* HfTe<sub>5</sub> (Cmcm, #63), Na<sub>Hf</sub> center, 1 in 6: SCAN+rVV10 (remark: doubtful: the cell isn't fully relaxed) ΔE<sub>sub</sub> 2.50 eV
* V<sub>5</sub>S<sub>8</sub> (C2/m, #12), In<sub>V</sub> center (site 3 of 3), 1 in 10: r2SCAN (remark: doubtful: the cells may be in different spin or electronic states, so their differences needn't come from the stated change) density of electronic states g(E) within roughly 0.4 eV on either side of the Fermi level 0.378 states/eV per atom
* MoFe2Co2 (P-1): SOGGA (remark: doubtful: it includes the strain energy of another functional's geometry) energy of mixing ΔE<sub>mix</sub> (reference states: MoFe<sub>4</sub> and MoCo<sub>4</sub>, both in space group I4/m) 73.31 meV per atom
* Mg<sub>15</sub>Si (P-6m2, #187), neutral Si<sub>i</sub> center, 48-atom cell: PBEsol density of electronic states g(E) within roughly 0.4 eV on either side of the Fermi level 0.406 states/eV per atom
* MoRu2 (P63/mmc), (0001) surface, 6.5 Å film: rMS-RPBEl calculated band gap E<sub>g</sub> 0.00 eV
* ZrSi2-type HfGe<sub>2</sub> (110) surface, 11.0 Å film: HSE06 calculated band gap E<sub>g</sub> 0.00 eV [experiment: bulk HfGe2 (Cmcm): band gap = 0 eV (a metal, no gap)]
* GdCu<sub>2</sub>In, (110) slab, about 9 Å thick, with Hf for the outermost Gd: PBEsol+SOC net magnetic moment μ 0.89 μB/atom
* Ca<sub>2</sub>PdAl<sub>3</sub> (R-3m, #166): HLE17 density of electronic states g(E) within roughly 0.4 eV on either side of the Fermi level 0.499 states/eV per atom
* TlNbOF4 (C2), Zr substituting for Nb, 1 in 4: r2SCAN (remark: doubtful) M<sub>tot</sub> per cell 0.104 Bohr magnetons, maximum local spin moment 0.049 Bohr magnetons
* NbVO<sub>5</sub> (Pnma, #62), Zr<sub>V</sub> center, 1 in 4: r2SCAN maximum local spin moment 0.209 Bohr magnetons
* Fe<sub>3</sub>Co<sub>5</sub>Ni<sub>2</sub> (Cm, #8): PBEsol mean nearest-neighbour (NN) distance of iron for a coordination number of 12 2.474 angstrom
* CoPTe (P2<sub>1</sub>3, #198): mTASK harmonic mean of the directional hole effective masses 0.324 m_0
* Na<sub>2</sub>YAgI<sub>6</sub> (R3, #146), neutral Na<sub>i</sub> center, 30-atom cell: PBEsol (remark: doubtful: the moment doesn't fit the electron count, so bands are partly filled on this k-mesh) M<sub>tot</sub> per cell 0.553 Bohr magnetons, maximum local spin moment 0.110 Bohr magnetons
* Zr3Nb2MoN6 (P-6m2), neutral Mo-on-Zr antisite (site 2 of 2), 48-atom cell, from the pure elements: HSE06 (remark: doubtful: it includes the strain energy of another functional's geometry) defect formation enthalpy ΔH<sub>f</sub> 2.27 eV
* Nb<sub>4</sub>Mo<sub>3</sub>Cr (P4/mmm, #123), Zr<sub>Nb</sub> center (8-fold site), 1 in 16: SG4 density of electronic states g(E) within roughly 0.4 eV on either side of the Fermi level 0.877 states/eV per atom
* ordered TaW<sub>0.5</sub>Mo<sub>0.5</sub> (F-43m, #216): HSE06 density of electronic states g(E) within roughly 0.4 eV on either side of the Fermi level 0.631 states/eV per atom
* CaCu3SiGe3O12 (R-3): B3LYP calculated band gap E<sub>g</sub> 4.02 eV
* CaPtP (P-6m2), (11-20) surface, 16.1 Å film: HSE06 (remark: doubtful: it includes the strain energy of another functional's geometry) E<sub>surf</sub> 1.18 J m-2
* LaYSc2O6 (Pmn21), (010) surface, 11.5 Å film: r2SCAN IP 5.79 eV
* ordered AgGa<sub>0.5</sub>Al<sub>0.5</sub>O<sub>2</sub> (I-4, #82), neutral v<sub>Ag</sub> center (site 2 of 2), 32-atom cell: DD-RSH-CAM M<sub>tot</sub> per cell 1 Bohr magnetons
* Y8Ge5Te (I-4), Pb substituting for Ge (site 1 of 2), 1 in 10: HSE06 density of electronic states g(E) within roughly 0.4 eV on either side of the Fermi level 0.618 states/eV per atom
* ordered LiBr<sub>0.5</sub>I<sub>0.5</sub> (010) surface (Cm, #8), 6.5 Å film: r2SCAN+D3(BJ)-ATM electron affinity (EA) 1.57 eV
* CoNi<sub>3</sub>Cu<sub>2</sub> (110) surface (P4mm, #99), 3.5 Å film: PBEsol density of electronic states g(E) within roughly 0.2 eV on either side of the Fermi level 1.374 states/eV per atom, maximum local spin moment 1.855 Bohr magnetons
* Mg2Ga (P-62m), (10-10) surface, 13.4 Å film: HSE06 density of electronic states g(E) within roughly 0.2 eV on either side of the Fermi level 0.238 states/eV per atom
* CaAuAs (P63mc), (11-20) surface, 8.8 Å film: r2SCAN IP 4.43 eV
* ordered Rb<sub>0.5</sub>K<sub>0.5</sub>Br<sub>0.5</sub>I<sub>0.5</sub> (110) surface (P4/mmm, #123), 3.5 Å film: PBEsol E<sub>surf</sub> 0.11 J m-2
* InCoSb (F-43m), neutral In-on-Co antisite, 24-atom cell: r2SCAN average outward breathing displacement of the defect's nearest neighbours 0.208 angstrom, max. displacement of host atoms 0.225 angstrom
* Ni<sub>7</sub>GaAs<sub>2</sub> (I4/mmm, #139), Al<sub>As</sub> center, 1 in 10: r2SCAN a 3.644 angstrom, c 18.54 angstrom, mean dopant-site bond length (CN = 8) 2.369 angstrom, volume change per atom -0.031 %
* NaCrF<sub>6</sub> (Fm-3m, #225): r2SCAN (remark: doubtful: the run may have ended in a false, metastable or unconverged electronic or spin state) density of electronic states g(E) within roughly 0.4 eV on either side of the Fermi level 0.517 states/eV per atom
* ordered MoS<sub>1.5</sub>Se<sub>0.5</sub> (Pmc2<sub>1</sub>, #26), neutral Se<sub>S</sub> center (site 2 of 3), 24-atom cell: GW (G0W0@r2SCAN) calculated width of the largest electronic gap close to E<sub>F</sub> 1.316 eV, calculated electronic gap between occupied and empty levels 1.316 eV [experiment: MoS1.5Se0.5 (alloy, P63/mmc): optical gap = 1.79 eV (1 layer, photoluminescence)]
* hexagonal LaH3O3 (P63/m), (0001) surface, 5.7 Å film: HSE06 calculated band gap E<sub>g</sub> 5.44 eV
* CsAgRuBr<sub>3</sub>Cl<sub>3</sub> (P1, #1): PET-OMat-S (machine-learned potential) E<sub>f</sub> -0.91 eV per atom